DFT results

When the (100) surface of Zr3Ta2C5 (space group C2/m) (9.3 Å film) is calculated with r²SCAN, the vacuum work function is 4.6 eV. Measurements on undoped BaCu2GeSe4 (P3121) find a band gap of 1.88 eV (powder). When a substitutional mercury impurity at the copper site (HgCu) in trigonal BaCu₂GeSe₄ (space group P3₁21, no. 152) (1 in every 6 substituted) is calculated with HSE, the computed widest DOS gap near the Fermi level E_F is 0.864 eV and the computed energy gap between occupied and unoccupied states is 0.000 eV. We ran GGA-PBEsol on tetragonal PdVW (space group P4/nmm, no. 129) (remark: doubtful: the cell and its end members may not have kept one structure) and found that its ΔE_mix vs. P4/nmm V₂Pd and P4/nmm W₂Pd is 46.07 meV atom⁻¹. We ran GGA-PBEsol on cubic FeHfIrTi(110) surface (space group F4̄3m, no. 216) (film thickness 4.4 Å) and found that its computed energy gap is 0.0 eV.